{"formula": "VS2", "sg": "No. 166", "case": "fixed TaS2 cell", "observed": "unstrained VS2 (P-3m1): highest zone-centre phonon = 390 cm⁻¹ (powder, 5 K, far-infrared absorption in a CsI pellet)", "xc": "r2SCAN+rVV10", "remark": "without LO-TO splitting", "highest-frequency Γ mode without LO–TO splitting [1/cm]": 357}
{"formula": "Ag2HOCl", "sg": "No. 99", "xc": "optB88-vdW", "wavenumber of the lowest-lying optical phonon at the Brillouin zone centre (negative if imaginary) [1/cm]": 35.90}
{"formula": "NaGaSi", "sg": "P4/nmm", "xc": "PET-OMAD-S (machine-learned potential)", "Voigt–Reuss–Hill shear modulus [GPa]": 14.66, "Young's modulus (Voigt–Reuss–Hill average) [GPa]": 38.74, "elastic constant C11 [GPa]": 55.38, "elastic constant C12 [GPa]": 42.97, "elastic constant C13 [GPa]": 20.57, "elastic constant C33 [GPa]": 52.46}
{"formula": "TiRhCu4", "sg": "No. 216", "xc": "PBEsol", "average DOS within approximately ±0.2 eV of the Fermi level [states/eV per atom]": 0.740, "Voigt–Reuss–Hill shear modulus [GPa]": 71.47, "Young's modulus (Voigt–Reuss–Hill average) [GPa]": 190.4, "elastic constant C11 [GPa]": 302.5, "elastic constant C12 [GPa]": 132.9, "elastic constant C44 [GPa]": 63.75}
{"formula": "B3N2P", "sg": "I-4m2", "case": "-2.4% uniaxial strain along [110], other dimensions held", "xc": "r2SCANh", "computed lowest direct bandgap [eV]": 2.482}
{"formula": "InAlMo2O8", "sg": "No. 164", "xc": "DD-r2SCANH", "computed lowest direct bandgap [eV]": 5.302}
{"formula": "LiC2S2", "sg": "No. 12", "xc": "PBEsol", "wavenumber of the lowest-lying optical phonon at the Brillouin zone centre (negative if imaginary) [1/cm]": 45.49}
{"formula": "Y2Ag2Te", "sg": "Amm2", "xc": "PBEsol", "computed band gap Eg [eV]": 0.00}
{"formula": "TiTa2Mo", "sg": "No. 225", "case": "fixed TiV2Mo cell", "xc": "HSE06", "computed band gap Eg [eV]": 0.00}
{"formula": "Ca2AgGa", "sg": "No. 123", "xc": "HSE06", "remark": "without LO-TO splitting", "highest-frequency Γ mode without LO–TO splitting [1/cm]": 185}
{"formula": "Zn5Ag3Al4", "sg": "No. 8", "xc": "HSE06", "remark": "doubtful: the cell and its end members may not have kept one structure", "ΔE_mix vs. Cmcm Ag2Al and Cmcm Zn2Al [meV atom⁻¹]": -16.65}
{"formula": "NaCaInF6", "sg": "No. 143", "xc": "PBEsol", "B0 [GPa]": 90}
{"formula": "MgPtO3", "sg": "Cmcm", "xc": "r2SCAN", "mean atomic volume [A^3/atom]": 10.1}
{"formula": "CsZnP", "sg": "No. 187", "xc": "HSE06", "computed band gap Eg [eV]": 1.46}
{"formula": "rock-salt MgTe", "xc": "PET-OMAD-S (machine-learned potential)", "Poisson's ratio (Hill)": 0.255, "polycrystalline longitudinal sound velocity [km s⁻¹]": 4.372, "shear sound speed (polycrystalline) [km s⁻¹]": 2.509, "θD from the mean sound velocity [K]": 281.0}
{"formula": "Mg5SSe4", "sg": "R3m", "xc": "SevenNet-l3i5+D3(BJ) (machine-learned potential)", "wavenumber of the lowest-lying optical phonon at the Brillouin zone centre (negative if imaginary) [1/cm]": 34.24}
{"formula": "ordered Ga0.2Al0.8P", "sg": "No. 160", "xc": "PBEsol", "mean atomic volume [A^3/atom]": 20.4}
{"formula": "YZr3N4", "sg": "Pm-3m", "xc": "N12-SX", "average DOS within approximately ±0.2 eV of the Fermi level [states/eV per atom]": 0.216}
{"formula": "Mn3ReGa4Si4", "sg": "I4mm", "xc": "PBEsol", "B0 [GPa]": 186}
{"formula": "Ta4ZrVN6", "sg": "P-6", "xc": "MACE-MPA-0 (machine-learned potential)", "remark": "without LO-TO splitting", "highest-frequency Γ mode without LO–TO splitting [1/cm]": 486}
{"formula": "TaMo3Au2", "sg": "No. 38", "xc": "LDA", "computed band gap Eg [eV]": 0.00}
{"formula": "Na4InI5", "sg": "Immm", "xc": "HSE06", "computed band gap Eg [eV]": 3.02}
{"formula": "Ni2SnSb", "sg": "No. 187", "xc": "PBEsol", "mean atomic volume [A^3/atom]": 16.7}
{"formula": "K2PtS2", "sg": "Cmc21", "case": "at 2 GPa", "xc": "vdW-DF3-opt1", "computed lowest direct bandgap [eV]": 1.721}